DFT results

antimony sulfobromide (001) (No. 62) by r²SCAN+rVV10 -> surface energy γ 0.28 J/m2
TiHf6N8 (No. 2) by r2SCAN -> maximum on-site magnetic moment 0.40 μB, μ0M 0.00 T, absolute DOS spin polarization at EF 0.00 %, ferromagnetic stabilization energy relative to the lowest competing magnetic order -12 meV per magnetic atom
sodium disilicate (No. 39) by AFQMC on the volume (with the RPA's size correction and r²SCAN's curve) -> volume from auxiliary-field quantum Monte Carlo 14.17 Å3/atom, B_AFQMC 52 GPa [observed: Na2Si2O5 (P21/c): volume = 13.64 Å³/atom (diffraction)]
In2MgLi4GeTe2S6 (No. 3) by r²SCAN+rVV10 -> bulk modulus K 41 GPa
Mo3InKO8 (No. 186) by r2SCAN -> average volume per atom 16.1 Å3/atom
Ru4Nd3Ge13 (No. 223) by r2SCAN -> average volume per atom 18.8 Å3/atom
Zr2NS (No. 194) by r2SCAN -> mass per unit volume 6.33 g/cm^3, energy relative to competing phases 81 meV per atom, atomization energy per atom 6.59 eV per atom, DOS at EF 0.38 per eV per atom
silicon monoselenide (No. 63) by HSE06+D3 -> average volume per atom 23.4 Å3/atom
SnAlPt8Ge6 (011) (No. 6) by RPBE -> adsorption energy of atomic oxygen at the GGA-RPBE level 0.43 eV, ΔE_ads(CO) at the RPBE level -0.66 eV, RPBE ΔΔE_ads (O − CO) 1.09 eV
HgCu2SiTe3S (No. 8) by HSE06+D3 -> magnetic moment 0.00 μB per atom
Ag2ZnSiTe4 (I-4), interstitial H by r²SCAN, against HSE06's band edges -> donor ionization energy 0.88 eV, acceptor charge transition level referenced to the VBM 0.63 eV, depth of the defect's deepest level from the nearer band edge 0.63 eV, E_f(H_i⁺, EF = E_VBM) 1.12 eV
Sn3Ac (001) (No. 139) by r2SCAN -> work function φ 4.32 eV
BeAgNaSiS4 (110) (No. 7) by r2SCAN (remark: may be polar) -> surface energy γ 0.36 J/m2
CdBa2Li2Te3F2 (No. 44) by r2SCAN -> average volume per atom 26.9 Å3/atom
rock-salt scandium monosulfide by r²SCAN+rVV10 -> mass per unit volume 3.65 g/cm^3, atomization energy per atom 5.80 eV per atom, DOS at EF 0.503 per eV per atom [observed: density = 3.66 g/cm³ (x-ray)]
V2PbCaO8 (No. 119) by r2SCAN -> average volume per atom 13.1 Å3/atom